r2SCAN run on CaSc₃N₄ (Pm3̄m) finished: formation energy from the elements = -1.64 eV/atom
r2SCAN run on L21 Cu₂TiAl finished: formation energy from the elements = -0.34 eV/atom
PBEsol run on Sc₂HfMo (Fm3̄m) finished: formation energy from the elements = 0.31 eV/atom
HSE06 run on Sr3SnSeS3 (Pmn21) finished: formation energy from the elements = -1.84 eV/atom
r2SCAN+rVV10 run on Cs₂Ag₃I₇ (Pm) finished: formation energy from the elements = -0.72 eV/atom
r2SCAN+rVV10 run on lead(II) iodide (PbI₂) (C2/m) finished: formation energy from the elements = -0.72 eV/atom [experiment: PbI2 (P-3m1): formation enthalpy = -175.48 kJ/mol (298 K)]
r2SCAN run on NbFeAs (F4̄3m) finished: formation energy from the elements = -0.45 eV/atom
LDA run on YCuOSe (P4/nmm) finished: formation energy from the elements = -2.15 eV/atom
r2SCAN+D4 run on GaNbF₆ (R3̄) finished: formation energy from the elements = -2.96 eV/atom
r2SCAN run on YRhP (P6₃/mmc) finished: formation energy from the elements = -1.37 eV/atom
r2SCAN+D4 run on CuHgAlBr₆ (C2) finished: formation energy from the elements = -0.81 eV/atom
r2SCAN+rVV10 run on PbO (P21/c) finished: formation energy from the elements = -1.23 eV/atom [experiment: PbO (α, tetragonal, P4/nmm): formation enthalpy = -219 kJ/mol]
r2SCAN+U run on CdNiF6 (P312) finished: formation energy from the elements = -1.93 eV/atom
r2SCAN run on NaOsO₂Cl₂ (Amm2) finished: formation energy from the elements = -1.30 eV/atom
HSE06 run on K₂GeAs₂O₆ (R3̄m) finished: formation energy from the elements = -1.53 eV/atom
r2SCAN run on Hf₄CN₃ (R3̄m) finished: formation energy from the elements = -1.72 eV/atom
r2SCAN+rVV10 run on AgSn4Te4I (I4/m) finished: formation energy from the elements = -0.26 eV/atom
r2SCAN run on Nb₃Ru₅B₂ (P4/mbm) finished: formation energy from the elements = -0.52 eV/atom
PBEsol run on Ti₄CdInC₂ (P6̄m2) finished: formation energy from the elements = -0.67 eV/atom
r2SCAN run on NaTcO₃ (Pm3̄m) finished: formation energy from the elements = -1.77 eV/atom
r2SCAN+rVV10 run on TiTe3 (P21/m) finished: formation energy from the elements = -0.58 eV/atom
r2SCAN+rVV10 run on Na₃NiGaSi (P3̄m1) finished: formation energy from the elements = -0.17 eV/atom
r2SCAN run on LaRuRhP₂ (I4̄m2) finished: formation energy from the elements = -1.19 eV/atom
r2SCAN run on LiF₃ (R3̄c) finished: formation energy from the elements = -1.30 eV/atom
r2SCAN run on SrPbTi2O6 (I4mm) finished: formation energy from the elements = -2.99 eV/atom
r2SCAN run on Li₂PdH₃ (Pmma) finished: formation energy from the elements = -0.40 eV/atom
r2SCAN run on LaAuSe₂ (Pbcm) finished: formation energy from the elements = -1.49 eV/atom
r2SCAN run on mercury(II) bromide (HgBr₂) (R3̄m) finished: formation energy from the elements = -0.54 eV/atom [experiment: HgBr2 (orthorhombic, Cmc21): formation enthalpy = -170.7 kJ/mol (298.15 K)]
r2SCAN run on CsZnCl₃ (Immm) finished: formation energy from the elements = -1.78 eV/atom
r2SCAN run on Ti₂TcH₂ (I4/mmm) finished: formation energy from the elements = -0.52 eV/atom
r2SCAN run on MnFe₅Si₂ (P4/mmm) finished: formation energy from the elements = -0.17 eV/atom
r2SCAN run on ScAu₂ (I4/mmm) finished: formation energy from the elements = -0.88 eV/atom [experiment: formation enthalpy = -250.2 kJ/mol (high-temperature direct synthesis calorimetry)]